Computed values

At the GGA-PBEsol level, Ti3IrSi4 (Pm, monoclinic) ((001) plane strained biaxially by -1%) shows a volume of 14.0 Å³ per atom. According to DFT-LDA, zinc-blende SiGe (F-43m, cubic) (remark: doubtful: it includes the strain energy of another functional's geometry) has an energy relative to the Cm phase of -2.33 meV atom⁻¹. According to GGA-PBE, ZrNiAl (P-62m) (-1% biaxial strain in the (11-20) plane) has a unit-cell edge length a of 6.846 Å, a lattice constant c of 3.494 Å, a ρ of 6.157 g/cc, an average nearest-neighbor distance of 2.570 Å, a minimum first-shell distance around Al of 2.440 Å and a longest Al–X distance (X = first-shell neighbor) of 3.024 Å. As measured, unstrained ZrNiAl (P-62m) has a = 6.915 Å (X-ray diffraction). According to r²SCAN, LiCrS2 (C2/m, monoclinic) has a maximum site-projected spin moment of 2.870 μ_B. When LiCrS2 (P-3m1) is measured, the ordered moment is 2.26 μB (for Cr, powder neutron diffraction). At the PET-MAD-S 1.6 (machine-learned potential) level, HfTiW2Mo2 (Imm2, orthorhombic) shows an incompressibility of 176 GPa. At the SevenNet-l3i5 (machine-learned potential) level, ScGa2AlN4 (P-42m) shows an incompressibility of 157 GPa. According to GGA-PBEsol, In5BN4P2 (P3m1, trigonal) ((0001) plane strained biaxially by -1%) has a total energy per atom referenced to zero strain of 2.236 meV atom⁻¹ and an average in-plane stress (σxx + σyy)/2 (tensile > 0) of -2.155 GPa. According to GGA-PBE, GaAl2PAs2 (P3m1, trigonal) (ε_[0001] = +1.5%, uniaxial) has a harmonic mean of the directional hole effective masses of 0.176 m0, a total energy per atom referenced to zero strain of 2.015 meV atom⁻¹ and a uniaxial stress (tension positive) of 1.938 GPa. According to PBE+D3(BJ), MoSeTe (R3m, rhombohedral) (under +6.75% shear between [1-100] and [11-20]) has a lowest optical-branch frequency at the BZ center (negative for an imaginary mode) of 137.5 cm-1. According to TPSS, nickel gallium sulfide (C2/m, monoclinic) (ε_[010] = +0.5%, uniaxial) has a total magnetic moment per atom of 0.00 μB/atom. At the MACE-MPA-0 (machine-learned potential) level, WMo2AlN4 (Cm, monoclinic) ((001) plane strained biaxially by +1.5%) shows a total energy per atom referenced to zero strain of 3.534 meV atom⁻¹ and an average in-plane stress (σxx + σyy)/2 (tensile > 0) of 3.209 GPa. According to GW (G₀W₀@PBE), GaAlN2 (P3m1, trigonal) has a calculated Eg^dir of 4.080 eV.